First-principles data

Calculations on GaSeI [C2/m, no. 12] with evGW@r²SCAN yield a calculated electronic band gap of 3.01 eV.
With DFT (PBEsol), we obtain for Mn4Al3Si [P4/mmm] (+2.25% biaxial strain in the (001) plane, other dimensions held) a calculated electronic band gap of 0.00 eV.
Calculations on ZnK4Sb2 [R-3m, no. 166] ((10-10) plane strained biaxially by -1%) with vdW-DF-cx yield a calculated electronic band gap of 1.00 eV.
With r²SCAN+SOC, we obtain for TeO2 [C2, no. 5] ((100) plane strained biaxially by +3%) a calculated electronic band gap of 3.38 eV. Experimentally, unstrained TeO2 (α, P41212) has an optical gap of 3.75 eV.
With DFT (PBEsol), we obtain for GaAs a calculated electronic band gap of 0.43 eV. Measurements on it find a band gap of 1.42 eV (zincblende, 297 K, earlier measurement quoted from literature).
Calculations on WV6O12 [R-3, no. 148] (cell parameters taken from In6WO12) with r2SCAN meta-GGA yield a calculated electronic band gap of 0.48 eV.
Calculations on SnScCu [P63mc, no. 186] (cell parameters taken from CuTiSn) with MS2 yield a calculated electronic band gap of 0.00 eV.
With r2SCAN meta-GGA, we obtain for V2SiO5 [I41/amd, no. 141] (uniaxial strain ∥ [001]: -4.5%, transverse dimensions constant) (remark: doubtful: the gap is so narrow that the bands may be crossed or inverted) a calculated electronic band gap of 0.03 eV.
Calculations on SnSr4S5 [I4/mmm, no. 139] with HSE06 hybrid DFT yield a calculated electronic band gap of 1.21 eV.
With r²SCAN+SOC, we obtain for W2GeC [P63/mmc, no. 194] a calculated electronic band gap of 0.00 eV.
With HSE06 hybrid DFT, we obtain for Cu2AgAsTe4 [I-42m, no. 121] (remark: doubtful) a calculated electronic band gap of 0.22 eV.
With DFT (PBEsol), we obtain for PbZnP2 [I-42d, no. 122] ((001) plane strained biaxially by +3%) a calculated electronic band gap of 0.00 eV.
Calculations on Bi2Ga2Cs2O [C2/m, no. 12] with HSE06 hybrid DFT yield a calculated electronic band gap of 0.61 eV.
Calculations on Na2CaHfTe4 [P2/m] (at 4 GPa) with revM11 yield a calculated electronic band gap of 5.03 eV.
With evGW@r²SCAN, we obtain for CsLi2F3 [I4/mmm] a calculated electronic band gap of 12.20 eV.
Calculations on Al3PdSr [Fmm2, no. 42] with r2SCAN meta-GGA yield a calculated electronic band gap of 0.00 eV.
Calculations on PtHfGe2 [P4/nmm, no. 129] with HSE06 hybrid DFT yield a calculated electronic band gap of 0.00 eV.
Calculations on tetragonal LaSeF with HSE06 hybrid DFT yield a calculated electronic band gap of 2.02 eV. Measurements on it find a band gap of 2.2 eV.
With DFT (PBEsol), we obtain for Pb2ZnCdSbP3 [P1, no. 1] (under 8 GPa) a calculated electronic band gap of 0.00 eV.
With r²SCAN-L, we obtain for OsRb2O2F4 [C2/m, no. 12] a calculated electronic band gap of 1.43 eV.
Calculations on Ga2PSb [R3m] (-1.2% uniaxial strain along [0001]) with r²SCAN+SOC yield a calculated electronic band gap of 0.00 eV.
Calculations on scheelite-type WBaO4 with optPBE-vdW yield a calculated electronic band gap of 4.60 eV.
Calculations on CsPdBr3 [C2/m] (+1.5% biaxial strain in the (100) plane) with HSE06 hybrid DFT yield a calculated electronic band gap of 2.60 eV.
Calculations on Zn2MgS2Te [P3m1, no. 156] with GLLB-SC yield a calculated electronic band gap of 1.18 eV.
With r2SCAN meta-GGA, we obtain for PtPd2Cu [P4/mmm] a calculated electronic band gap of 0.00 eV.
Calculations on BaYCuS3 [Cmcm] with r2SCAN meta-GGA yield a calculated electronic band gap of 1.41 eV.
Calculations on Zn4S3Te [Amm2, no. 38] with r²SCAN+D3(BJ)+SOC yield a calculated electronic band gap of 1.14 eV.
Calculations on thortveitite-type Co2P2O7 with HSE06 hybrid DFT yield a calculated electronic band gap of 4.45 eV.
With r2SCAN meta-GGA, we obtain for MgIn2P2 [R-3m] a calculated electronic band gap of 0.00 eV.
With DFT-LDA, we obtain for Cr3Ta4 [P6/mmm, no. 191] (uniaxially strained by +3.6% along [0001]) a calculated electronic band gap of 0.00 eV.
With DD-RSH-CAM, we obtain for AlIn2P2As [Cm, no. 8] a calculated electronic band gap of 1.67 eV.
Calculations on LiO8 [C2/m, no. 12] with BEEF-vdW yield a calculated electronic band gap of 0.00 eV.